First-principles data

BaPtGe (P213)
functional: PBEsol
mean atomic volume: 25.6 Å³ per atom
expt.: volume 25.59 Å³/atom (diffraction)

FeB-type titanium monosilicide (Pnma), +1.5% uniaxial strain along [010]
functional: MACE-MPA-0 (machine-learned potential)
mean atomic volume: 14.8 Å³ per atom

rock salt yttrium mononitride
functional: PBE
mean atomic volume: 14.8 Å³ per atom
expt.: volume 14.50 Å³/atom (diffraction)

Ag5SnPbO6 (P312), -2.25% uniaxial strain along [11-20]
functional: PBE
mean atomic volume: 15.2 Å³ per atom

zinc blende beryllium selenide, -1.2% uniaxial strain along [111]
functional: PET-MAD-S 1.6+D3(BJ) (machine-learned potential)
mean atomic volume: 16.8 Å³ per atom

ordered W0.5Mo0.5N (Imm2), -1% uniaxial strain along [100]
functional: PBE
mean atomic volume: 10.2 Å³ per atom

TiNb2TaC4 (P2/m), +1.6% biaxial strain in the (010) plane
functional: PBE
mean atomic volume: 11.2 Å³ per atom

Cu6AlGe (Pmm2), +1% biaxial strain in the (100) plane
functional: r2SCAN
mean atomic volume: 12.4 Å³ per atom

Li3N (lithium nitride) (P6/mmm)
functional: PET-MAD-S 1.6 (machine-learned potential)
mean atomic volume: 10.9 Å³ per atom
expt.: volume 11.36 Å³/atom (diffraction)

HfVO4 (I-4m2), started as I-4m2
functional: PBEsol
mean atomic volume: 12.2 Å³ per atom

TiSn3S7Se (P3m1), -0.8% uniaxial strain along [1-100]
functional: PBE+D3(BJ)
mean atomic volume: 22.0 Å³ per atom

CuPtNiGa (F-43m)
functional: MACE-MPA-0 (machine-learned potential)
mean atomic volume: 13.2 Å³ per atom

CrB4 (Pnnm)
functional: PET-OMat-S (machine-learned potential)
mean atomic volume: 7.4 Å³ per atom
expt.: CrB4 (Immm): volume 7.45 Å³/atom (diffraction)

TaNb5CN5 (P3m1)
functional: PBEsol
mean atomic volume: 10.6 Å³ per atom

Ba2CaWO6 (barium calcium tungstate) (I4/m)
functional: PET-OMAD-S+D3(BJ) (machine-learned potential)
mean atomic volume: 14.3 Å³ per atom
expt.: volume 14.76 Å³/atom (diffraction)

InGa2As3 (Imm2), +1% biaxial strain in the (010) plane
functional: MACE-MPA-0 (machine-learned potential)
mean atomic volume: 26.0 Å³ per atom

ReMoO6 (P6/mmm), +3% biaxial strain in the (10-10) plane
functional: PBEsol
mean atomic volume: 15.5 Å³ per atom

elpasolite cesium lithium yttrium chloride (Fm-3m), at 1.5 GPa
functional: PBE
mean atomic volume: 28.1 Å³ per atom
expt.: Cs2LiYCl6 (Fm-3m) at ambient pressure: volume 28.82 Å³/atom (diffraction)

LaNbO4 (lanthanum niobate) (I41/a), at 3 GPa
functional: PBE
mean atomic volume: 14.1 Å³ per atom
expt.: LaNbO4 (C2/c) at ambient pressure: volume 13.85 Å³/atom (diffraction)

Ga4B2N3Sb3 (Cm)
functional: PET-MAD-S 1.6 (machine-learned potential)
mean atomic volume: 17.0 Å³ per atom

LiLaO2 (R-3m)
functional: SevenNet-0+D3(BJ) (machine-learned potential)
mean atomic volume: 13.8 Å³ per atom

Cd2STe (P3m1), +0.75% biaxial strain in the (0001) plane
functional: PBEsol
mean atomic volume: 29.3 Å³ per atom

Sc2Pd3Al3 (P-4m2), +2.25% biaxial strain in the (001) plane
functional: PBEsol
mean atomic volume: 16.4 Å³ per atom

rock salt barium selenide (Fm-3m)
functional: r2SCAN
mean atomic volume: 37.0 Å³ per atom
expt.: volume 35.94 Å³/atom (diffraction)

cubic perovskite BZO, -1.5% biaxial strain in the (001) plane
functional: PBE
mean atomic volume: 14.9 Å³ per atom
expt.: unstrained BaZrO3 (Pm-3m): volume 14.73 Å³/atom (diffraction)

Mo2CoS4 (C2/m), -1% biaxial strain in the (010) plane
functional: PET-OMat-S (machine-learned potential)
mean atomic volume: 15.1 Å³ per atom
expt.: unstrained Mo2CoS4 (C2/m): volume 15.82 Å³/atom (diffraction)

Be3ZnO4 (Amm2), +2.25% uniaxial strain along [010]
functional: MACE-MPA-0 (machine-learned potential)
mean atomic volume: 8.8 Å³ per atom

ordered GaAs0.25Sb0.75 (Amm2), +1% uniaxial strain along [010]
functional: PBE
mean atomic volume: 28.6 Å³ per atom

ZrO2 (P42/nmc)
functional: WC
mean atomic volume: 11.1 Å³ per atom
expt.: volume 11.13 Å³/atom (diffraction)

cubic titania (Fm-3m), at 6 GPa
functional: PBEsol
mean atomic volume: 8.9 Å³ per atom
expt.: TiO2 (P42/mnm) at ambient pressure: volume 10.38 Å³/atom (diffraction)

ordered Ta0.5Nb0.5C (P4/mmm)
functional: optB86b-vdW
mean atomic volume: 11.2 Å³ per atom

NaGe3P3 (Pmc21)
functional: PET-OMat-S+D3(BJ) (machine-learned potential)
mean atomic volume: 21.8 Å³ per atom
expt.: volume 22.51 Å³/atom (93 K, diffraction)